DFT results

Task: estimate the r2SCAN result for GaTiO₃ in P3̄.
Answer: E_f -2.67 eV per atom

Q: What does r2SCANh give for SrNb₆O₁₆ in Amm2?
A: The computed Eg^dir is 3.68 eV, the computed fundamental gap including spin–orbit effects is 3.02 eV, the density ρ is 5.08 g cm⁻³ and the energy above the lowest-energy combination of other phases is 19 meV/atom.

Q: What does r2SCAN give for the (001) surface of Y5BeS4 in I4/m?
A: The surface formation energy is 0.81 J/m^2.

Task: estimate the r2SCAN+rVV10 result for CuAu₂AsTe₄ in I4̄2m.
Answer: density ρ 7.51 g cm⁻³, energy above the lowest-energy combination of other phases 121 meV/atom, cohesive energy per atom 3.05 eV per atom and N(EF) 0.41 per eV per atom

Task: estimate the r2SCAN+rVV10 result for InGa₂P₃ in Cc.
Answer: E_f -0.45 eV per atom

Task: estimate the r2SCAN+U with independent particles and r2SCAN+U's gap result for Ni₂GeO₄ in Fd3̄m.
Answer: Abbe number 20.5, IPA optical dielectric constant 4.30, optical absorption coefficient α at 589 nm 0.00 per μm and theoretical maximum solar cell efficiency for a film 50 nm thick 0.1 %

Task: estimate the r2SCAN result for GdIn3 in Pm-3m.
Answer: density ρ 8.38 g cm⁻³, energy above the lowest-energy combination of other phases -108 meV/atom and cohesive energy per atom 3.33 eV per atom

Q: What does r2SCAN's bands fitted to HSE06's (with spin-orbit coupling) give for CuCd2GaTe4 in I-4 (temperature: 300, bands: hse06, carriers: holes, doping: 19)?
A: The band gap used in the calculation (HSE06 with spin-orbit coupling) is 1.09 eV.

Q: What does r2SCAN+DMFT at 600 K with a fixed double counting, paramagnetic, from the conductivity under 0.5 eV give for MnGe₂ in I4/mcm?
A: The effective plasma frequency ωp from the DMFT optical spectral weight below 0.5 eV is 4.09 eV.

Task: estimate the AMSET without the carriers' screening of phonons (r2SCAN's bands fitted to HSE06's, with spin-orbit coupling) result for LiSbTeO₆ in P3̄1c.
Answer: POP share of the total electron scattering rate at 600 K (pure crystal) 98 %, AMSET n-type PF_best/PF_worst at 600 K and the optimal doping for the best axis 1.6, (S²σ)_max along the best-performing axis (n-type, T = 600 K, AMSET) 1.7 μW/(cm K²), σ (AMSET, ne = 10¹⁹ cm⁻³, T = 600 K) 15 S/cm and μn from AMSET at 600 K and 10¹⁹ electrons/cm³ 9 cm²/(V s)

Q: What does r2SCAN give for zabuyelite (Li₂CO₃) in C2/c?
A: The E_f is -2.02 eV per atom.
Experimentally, it has a formation enthalpy of -1200 kJ/mol, or -2.1 eV/atom (thermochemical compilation).

Task: estimate the r2SCAN+U, by a search for non-collinear orders result for Mn3O4 in I41/amd.
Answer: net magnetic moment (non-collinear calculation) 0.00 μB per formula unit

Task: estimate the HSE06 result for Mg₂ZnS₃ in Cmc2₁.
Answer: atomic volume 21.8 A^3/atom

Task: estimate the r2SCAN result for SrCu₂O₃ in Cmmm.
Answer: E_f -1.54 eV per atom

Task: estimate the r2SCAN result for TaZnAl in Amm2.
Answer: G-modulus 118 GPa and Young's modulus (Y) 287 GPa

Task: estimate the r2SCAN result for the (11-20) surface of MnTi3Se6 in R-3.
Answer: surface formation energy 0.51 J/m^2